First-principles data

At the HSE level, MnIr₂Co (P4/mmm) (remark: doubtful: it includes the strain energy of another functional's geometry) shows a formation energy of -0.02 eV per atom.

According to r²SCAN, B27 TiSi has a formation energy of -0.80 eV per atom. In experiments on it, the formation enthalpy is -39.2 kcal/mol (orthorhombic).

At the SevenNet-0 (machine-learned potential) level, Al₃Ga₃N₃P₂As (P1) (m/n superlattice, m = 2, n = 2) shows a mean atomic volume of 16.0 Å^3/atom.

At the HSE12 level, CoFe₃PdNi (Pm) shows a net magnetic moment μ of 2.07 μB per atom.

At the r2SCAN-L level, FeNiCo6Al4 (Pmmm) (1 + 1 superlattice) (remark: doubtful: it includes the strain energy of another functional's geometry) shows a formation energy of -0.39 eV per atom.

At the MGGAC level, Zr₂Ir₄SnSi (Amm2) (m/n superlattice, m = 1, n = 1) shows a theoretical energy band gap of 0.00 eV.

According to GGA-PBEsol, Fe₂RbSe₂ (I4/mmm) has a density of 5.675 g/cm³, a ⟨dNN⟩ of 2.638 angstrom, an a-axis length of 3.710 angstrom, a c of 15.10 angstrom and an average distance between Rb and its 20 nearest neighbours of 3.790 angstrom.

According to MACE-MPA-0 (machine-learned potential), CrMoAs₄ (P-6m2) (m/n superlattice, m = 1, n = 1) (remark: doubtful: it relaxed to a cell whose proportions differ from the given one's by over 8%) has a Voigt–Reuss–Hill shear modulus of 30.33 GPa, a Hill-averaged Young's modulus of 82.00 GPa, a Γ-point frequency of the computational cell's topmost phonon branch of 232.7 1/cm, a ν (Hill average) of 0.352, a vL (polycrystal) of 4.346 km/s and a speed of sound (shear waves, polycrystal) of 2.078 km/s.

According to WC, Fe₂NiGa (F-43m) has a net magnetic moment μ of 1.18 μB per atom. In the lab, it shows a saturation moment per atom of 1.222 μB (inverse Heusler, Hg2CuTi type, SQUID magnetometry).

According to r²SCAN, Hf₂CuPd (P2₁/m) (m/n superlattice, m = 2, n = 2) has a mean atomic volume of 17.4 Å^3/atom.

According to GGA-PBEsol, AlGaSe₃ (Pmm2) (m/n superlattice, m = 2, n = 2) has a mean atomic volume of 24.5 Å^3/atom.

According to GGA-PBEsol, Sc₂GeTe (R-3m) has a density of states within about 0.4 eV of the Fermi energy of 0.252 states/eV per atom.

According to HSE, rutile-type RuO₂ has a density of states within about 0.4 eV of the Fermi energy of 0.226 states/eV per atom.

According to PET-OMat-S (machine-learned potential), Sc4Hf2TlIn (P4/mmm) (3 + 3 superlattice) has a mean atomic volume of 23.1 Å^3/atom.

According to r²SCAN, Ti2Fe4AlGa (P4/mmm) (1 + 1 superlattice) has a mean atomic volume of 12.2 Å^3/atom.

At the r²SCAN level, Y3PTe2 (P-3m1) shows a theoretical energy band gap of 0.00 eV.